First-principles data

trigonal Sr3As2 (strontium arsenide) [P-3m1] by WC (remark: doubtful: it relaxed to a cell whose proportions differ from the given one's by over 8%) → formation energy -1.23 eV atom⁻¹ [lab value: Sr3As2 (phase not stated): formation enthalpy -1.278 eV/atom (298 K)]
Eu4SSe2Te [Cmmm] by WC → magnetization M 3.48 μ_B/atom
monoclinic Ta-Rh-Au compound Ta4Rh3Au5 [Cm] by r2SCAN+D3(BJ)-ATM → formation energy -0.21 eV atom⁻¹
monoclinic Sn7GeAs8Se8 [P2], P = 1 GPa by HSE06+D3(BJ) → calculated energy band gap 1.87 eV
tetragonal Hf-Pt-Cu compound HfPtCu2 [P4/mmm] by r2SCAN → atomic volume 15.0 Å³ per atom
Zr3S2Se4 [R3], +1% uniaxial strain along [0001] by r2SCAN+D3(BJ) → atomic volume 24.9 Å³ per atom
tetragonal HgF (mercury fluoride) [I4/mmm], P = 8 GPa by r2SCAN+D3(BJ) → lowest optical-branch frequency at the BZ center (negative for an imaginary mode) 43.79 1/cm
monoclinic YHfP2 (yttrium hafnium phosphide) [C2/m] by BEEF-vdW → atomic volume 20.0 Å³ per atom
orthorhombic InGaPAs [P222_1] by r2SCAN0 → calculated E_g (direct) 1.961 eV
SrZnSi [P63/mmc] by HSE12s → atomic volume 24.2 Å³ per atom
monoclinic PbHg2TeSSe [P2_1], at the lattice parameters of CdHg2TeSSe by WC → calculated energy band gap 0.97 eV
pyrochlore Lu2V2O7 [Fd-3m], -2.4% axial strain in the [110] direction by r2SCAN → magnetization M 0.18 μ_B/atom [lab value: Lu2V2O7 (Fd-3m): net moment 0.176 μB/atom (at 5 K, by magnetisation measurements, on a polycrystal)]
rhombohedral VNbMoP3 (vanadium niobium molybdenum phosphide) [R3] by r2SCAN → formation energy -0.87 eV atom⁻¹
monoclinic Sr3N2 (strontium nitride) [C2/m] by PBEsol → formation energy -0.57 eV atom⁻¹ [lab value: Sr3N2 (phase not stated): formation enthalpy -91.4 kcal/mol (298 K)]
HfZrPd2Cu2Al2 [P-4m2] by TM (remark: doubtful: it includes the strain energy of another functional's geometry) → formation energy -0.56 eV atom⁻¹
LuHfGe4 [Pm] by r2SCAN → atomic volume 18.8 Å³ per atom
Ti2Ir2Rh3Pt [Fmmm] by PBEsol → density of electronic states g(E) within roughly 0.4 eV on either side of the Fermi level 0.686 states/eV per atom, G_VRH 170.8 GPa, E_VRH 427.2 GPa, frequency of the highest optical mode at Γ in the computed cell 261.3 1/cm, TiIrPt2–TiIrRh2 mixing energy (P4/mmm endmembers as reference) -19.82 meV/atom, Poisson's ratio (Hill) 0.251
Ag3PdCu2Sn2 [Amm2] by SevenNet-0 (machine-learned potential) → G_VRH 13.84 GPa, E_VRH 39.59 GPa, Poisson's ratio (Hill) 0.430, longitudinal sound velocity v_l (polycrystalline) 3.436 km/s, polycrystalline shear wave velocity 1.203 km/s, Debye temperature (elastic) 157.6 K
Ti2Ru3PtAl2 [P4/mmm] by HSE06 → density of electronic states g(E) within roughly 0.2 eV on either side of the Fermi level 0.155 states/eV per atom
brownmillerite Sr2In2O5 [Ima2], +0.8% uniaxial strain along [100] by PBEsol → atomic volume 15.5 Å³ per atom [lab value: unstrained Sr2In2O5 (Ima2): volume 15.46 Å³/atom (diffraction)]
monoclinic Na2LaScSeS3 [Pm] by r2SCAN → calculated energy band gap 2.26 eV
hexagonal HfTe (hafnium telluride) [P-6m2], P = 4 GPa by HSE06 → calculated energy band gap 0.00 eV
cubic Li-Zr-Ir-Ni compound LiZrIrNi [F-43m] by RPA@r2SCAN → formation energy -0.41 eV atom⁻¹
Ba2GaAl [R3m] by HSE06 → formation energy -0.36 eV atom⁻¹